Computed values

## δ-Ni2Al3 (P-3m1)
EAM (force field) results
mean atomic volume: 15.7 Å³/atom

## tetragonal Be2Li2SiS (P4mm, #99)
LDA results
remark: doubtful; without LO-TO splitting
highest phonon wavenumber at q = 0 (without LO–TO splitting): 605 1/cm

## orthorhombic SnTiSrBaO6 (Pmmm, #47), under 7.5 GPa
rigid-ion Morse (force field) results
lowest Γ-point phonon frequency excluding acoustic modes (imaginary reported as negative): 113.9 1/cm

## WO3 (Cmcm), +3.6% uniaxial strain along [001]
PBE0@PBE results
calculated band gap: 3.16 eV
experiment: unstrained WO3 (phase not stated): band gap 2.6 eV (direct)

## trigonal GaIn2SbN4 (P3m1, #156)
LDA results
remark: doubtful: it includes the strain energy of another functional's geometry
formation energy from the elements: -0.14 eV per atom

## YAlO3 (Cc)
BLYP results
formation energy from the elements: -3.48 eV per atom
experiment: YAlO3 (perovskite, Pnma): formation enthalpy -1813.4 kJ/mol (298 K)

## tetragonal HfO2
LDA results
formation energy from the elements: -3.87 eV per atom
experiment: HfO2 (monoclinic, P21/c): formation enthalpy -1144.7 kJ/mol, or -3.9547 eV/atom (298 K)

## InAlAsSb (R3m)
LDA results
formation energy from the elements: -0.23 eV per atom

## Ti3V3Al2C4 (P-3m1)
PBEsol results
formation energy from the elements: -0.73 eV per atom

## monoclinic SnZnHgSe2S2 (C2, #5)
HSE06@PBE results
calculated smallest direct gap: 1.753 eV

## InScZnO4 (R3m)
MACE-MPA-0 (machine-learned potential) results
mean atomic volume: 13.1 Å³/atom

## trigonal AlInN2 (P3m1, #156)
PBE results
calculated band gap: 0.99 eV
experiment: Al0.5In0.5N (alloy, wurtzite, P63mc): optical gap 2.56 eV (film, sputtered on sapphire, degenerate n-type 10^20-10^21 cm-3, Burstein-Moss shifted)

## PbGeBr4 (C2/m)
PBE results
remark: without LO-TO splitting
highest phonon wavenumber at q = 0 (without LO–TO splitting): 115 1/cm

## tetragonal ScCa2AsO6 (I4/m, #87)
PBEsol results
mean atomic volume: 11.2 Å³/atom

## rhombohedral SrCaF2I2 (R-3m, #166)
PBEsol results
formation energy from the elements: -2.75 eV per atom

## tetragonal Si5C4Ge (I-4, #82)
rev-vdW-DF2 results
remark: doubtful
CBM effective mass: 0.25 mₑ

## TiNbO4 (P21)
MACE-MPA-0 (machine-learned potential) results
bulk modulus B0: 194 GPa

## AgBiCl4, sheet
PBE+D3 results
E_vac − E_CBM: 4.50 eV

## orthorhombic MnNF (Pmn21, #31), [001] axis strained uniaxially by -1%
PBEsol results
average DOS within approximately ±0.4 eV of the Fermi level: 0.533 states/eV per atom
electron spin polarization in an energy window around EF: -32.54 %
maximum spin magnetic moment on a single atom: 2.926 μB
strain energy: 0.297 meV per atom
longitudinal stress in uniaxial tension (+) or compression (−): -0.737 GPa

## orthorhombic Cd2Mg2S3Se (Cmmm, #65), -2% (010) biaxial strain
HSE03 results
calculated band gap: 0.80 eV

## orthorhombic Zn7S6Se (Imm2, #44), -0.5% (001) biaxial strain
PBEsol results
directionally averaged hole effective mass (harmonic mean): 0.396 mₑ
strain energy: 0.333 meV per atom
mean biaxial stress (tension positive): -0.465 GPa

## Mo2SSe3, sheet, +1.5% uniaxial strain along a shortest lattice vector
PBE results
calculated band gap: 1.42 eV

## trigonal InSc5N6 (P-3m1, #164)
PET-OMAD-S (machine-learned potential) results
elastic constant C44: 115.4 GPa
Poisson's ratio (Voigt–Reuss–Hill average): 0.222
longitudinal wave velocity of the polycrystalline aggregate: 8.524 km s⁻¹
transverse acoustic velocity vT in polycrystalline form: 5.094 km s⁻¹
Debye temperature from elastic constants: 746.2 K

## orthorhombic Ir2RuW (Pmm2, #25)
PBEsol results
first-shell Ir bond distance (max.): 2.805 Å

## trigonal Zn2CdMgO4 (P3m1, #156)
MACE-MPA-0 (machine-learned potential) results
remark: without LO-TO splitting
highest phonon wavenumber at q = 0 (without LO–TO splitting): 552 1/cm

## monoclinic Ge4S2SeTe (Pm, #6)
LDA (VWN) results
remark: doubtful
CBM effective mass: 0.32 mₑ

## orthorhombic NiPdGeSi (Pmc21, #26)
PBE results
average DOS within approximately ±0.2 eV of the Fermi level: 0.294 states/eV per atom

## hexagonal Co3Ti3SiGe2 (P-6, #174)
PBE results
magnetic moment per atom: 0.06 Bohr magnetons per atom

## trigonal Bi6Te5Se (P3m1, #156), (0001)-plane biaxial strain: -3%, cell clamped out of plane
LDA results
remark: doubtful: it includes the strain energy of another functional's geometry
strain energy: 8.280 meV per atom

## cubic Co2Hf (Fd-3m, #227)
r2SCAN results
mean atomic volume: 13.0 Å³/atom
experiment: volume 13.68 Å³/atom (diffraction)

## orthorhombic Al4P3Bi (Amm2, #38)
r2SCAN results
formation energy from the elements: -0.46 eV per atom

## NaBiF4 (R-3m)
PBE results
a: 4.119 Å
cell length c: 19.22 Å
mass density: 5.433 g/cm^3
avg. NN distance rNN: 2.367 Å